Calculated properties

Sn2Rh (#225) was studied in DFT-r2SCAN, where its ΔHf equals -0.41 eV atom⁻¹.
TaGaO4 (#18) was studied in DFT-r2SCAN, where its ΔHf equals -2.64 eV atom⁻¹.
Within r2SCAN+U, Fe2MnO4 (#46) is found to have a ΔHf of -1.80 eV atom⁻¹. In experiments on Fe2MnO4 (Fd-3m), the formation enthalpy is -1226.3 kJ/mol (298 K).
Within r2SCAN+U, VFe3Mn2O8 (#12) is found to have a ΔHf of -1.95 eV atom⁻¹.
VO2F (#145) was studied in r2SCAN+U, where its ΔHf equals -2.47 eV atom⁻¹.
Within r2SCAN+D4, WXeOF6 (#1) is found to have a ΔHf of -2.08 eV atom⁻¹.
Within r2SCAN+rVV10, kesterite ZnCu2GeS4 is found to have a ΔHf of -0.57 eV atom⁻¹.
Within DFT-r2SCAN, PtNiLa4Sb4 (#11) (NM calculation) is found to have a ΔHf of -1.30 eV atom⁻¹.
NiBi2O6 (#136) was studied in r2SCAN+U, where its ΔHf equals -1.06 eV atom⁻¹.
Within r2SCAN+rVV10, IrScCaO6 (#4) is found to have a ΔHf of -2.11 eV atom⁻¹.
Be2CsGeAs3 (#40) was studied in DFT-r2SCAN, where its ΔHf equals -0.32 eV atom⁻¹.
perovskite MnYO3 was studied in PBE+U, where its ΔHf equals -2.94 eV atom⁻¹.
ReTaNiO6 (#102) was studied in DFT-r2SCAN, where its ΔHf equals -2.10 eV atom⁻¹.
Within r2SCAN+rVV10, Ru3VRb2As4 (#132) (NM calculation) is found to have a ΔHf of -0.41 eV atom⁻¹.
LuSmP2 (#166) was studied in DFT-r2SCAN, where its ΔHf equals -1.80 eV atom⁻¹.
Within r2SCANh, BaSeO4 (Pnma) is found to have a ΔHf of -1.88 eV atom⁻¹. In experiments on it, the formation enthalpy is -1168 kJ/mol (powder, 298 K, precipitation calorimetry).